Crystal	Symmetry	Case	expt.	Functional	Remark	Result
Gd2O3	P-4m2	-	-	PBE	doubtful: it includes the strain energy of another functional's geometry	total energy with respect to the C2/m structure 177.2 meV per atom
hexagonal MgTaInC	P-6m2, no. 187	-	-	SevenNet-l3i5 (machine-learned potential)	-	formation energy -0.2 eV/atom
rhombohedral Ge5SiN8	R-3m, no. 166	-	-	PBE	-	harmonic average of the effective mass of holes over crystal directions 0.775 m_0
cubic MgAgInSn	F-43m, no. 216	-	-	PET-OMAD-S (machine-learned potential)	-	atomic volume 22 Å^3/atom
MgScSe2I	I-4m2	-	-	PBEsol	-	a 4.261 angstrom; lattice parameter c 15.94 angstrom; crystallographic density Dx 4.066 g/cm^3; mean nearest-neighbour distance 2.650 angstrom; minimum first-shell coordination distance d_min of I 3.013 angstrom; d_max from I to its first coordination shell 3.013 angstrom
beta-quartz SiO2	-	ε_biax = -1.2% in the (11-20) plane	unstrained SiO2 (P6222): volume 13.23 Å³/atom (diffraction)	non-SCC DFTB (tight binding)	-	atomic volume 13 Å^3/atom
cubic ZrCu2Al	Fm-3m, no. 225	cell parameters taken from ZrCu2Cd	-	MACE-MPA-0 (machine-learned potential)	-	arithmetic mean of the Voigt and Reuss shear moduli 50.60 GPa; VRH Young's modulus 128.1 GPa; elastic constant C11 141.2 GPa; elastic constant C12 65.86 GPa; elastic constant C44 61.68 GPa; Poisson's ratio (Voigt–Reuss–Hill average) 0.265
Al3GaP4	Cm	+3.6% uniaxial strain along [010], other dimensions held	-	HSE06@PBE	-	calculated bandgap 2.1 eV